{"formula": "TiSi2-type RuAl₂", "xc": "HSE", "theoretical widest band gap in the vicinity of the Fermi level [eV]": 0.603, "theoretical electronic gap between occupied and empty levels [eV]": 0.603, "experimental value": "band gap = 0.3 eV (polycrystal, 95% dense, Arrhenius fit of resistivity above 500 K)"}
{"formula": "BaIn₂O₄", "sg": "No. 11", "xc": "HSE", "theoretical widest band gap in the vicinity of the Fermi level [eV]": 3.710, "theoretical electronic gap between occupied and empty levels [eV]": 3.710, "experimental value": "BaIn2O4 (monoclinic, P21/c): band gap = 2.8 eV (powder, diffuse reflectance)"}
{"formula": "B₅P₂As₂Sb", "sg": "No. 44", "xc": "GFN1-xTB (tight binding)", "theoretical widest band gap in the vicinity of the Fermi level [eV]": 1.228, "theoretical electronic gap between occupied and empty levels [eV]": 1.228}
{"formula": "LiSbF6", "sg": "R-3", "case": "Zn substituting for Li, 1 in 4", "xc": "GGA-PBEsol", "theoretical widest band gap in the vicinity of the Fermi level [eV]": 4.009, "theoretical electronic gap between occupied and empty levels [eV]": 0.000}
{"formula": "AgCuHgGeTe₄", "sg": "No. 82", "xc": "HSE", "remark": "doubtful", "theoretical widest band gap in the vicinity of the Fermi level [eV]": 0.344, "theoretical electronic gap between occupied and empty levels [eV]": 0.344}
{"formula": "CsLaCdTe₃", "sg": "No. 63", "case": "neutral cadmium monovacancy (V(Cd)), 36-atom cell", "xc": "HSE", "theoretical widest band gap in the vicinity of the Fermi level [eV]": 1.687, "theoretical electronic gap between occupied and empty levels [eV]": 1.687}
{"formula": "magnesium orthogermanate", "sg": "No. 74", "xc": "HISS", "theoretical widest band gap in the vicinity of the Fermi level [eV]": 6.191, "theoretical electronic gap between occupied and empty levels [eV]": 6.191, "experimental value": "Mg2GeO4 (spinel, Fd-3m): optical gap = 5.1 eV (film, spectroscopic ellipsometry)"}
{"formula": "beta-beryllium oxide", "case": "antimony substitutional on beryllium (Sb(Be)), 1 in 32", "xc": "DD-RSH-CAM", "remark": "doubtful", "theoretical widest band gap in the vicinity of the Fermi level [eV]": 3.753, "experimental value": "undoped BeO (P63mc): band gap = 10.6 eV"}
{"formula": "tetragonal silver indium sulfide", "xc": "SG4", "theoretical widest band gap in the vicinity of the Fermi level [eV]": 0.329, "theoretical electronic gap between occupied and empty levels [eV]": 0.329, "experimental value": "band gap = 1.9 eV (chalcopyrite, 298 K, low-temperature form)"}
{"formula": "barium titanate", "sg": "No. 38", "case": "lutetium substitutional on barium (Lu(Ba)), 1 in 8", "xc": "HSE", "theoretical widest band gap in the vicinity of the Fermi level [eV]": 3.654, "theoretical electronic gap between occupied and empty levels [eV]": 0.000, "experimental value": "undoped BaTiO3 (P4mm): band gap = 3.1 eV (bulk)"}
{"formula": "Cd₄HgS₂Se₃", "sg": "No. 1", "case": "tellurium substitutional on sulfur (Te(S)) (next to 4 Cd), 1 in 6", "xc": "HSE", "theoretical widest band gap in the vicinity of the Fermi level [eV]": 1.223, "theoretical electronic gap between occupied and empty levels [eV]": 1.223}
{"formula": "Al₃As₂Sb", "sg": "No. 6", "case": "neutral arsenic monovacancy (V(As)) (site 1 of 4), 48-atom cell", "xc": "LDA", "theoretical widest band gap in the vicinity of the Fermi level [eV]": 0.244, "theoretical electronic gap between occupied and empty levels [eV]": 0.000}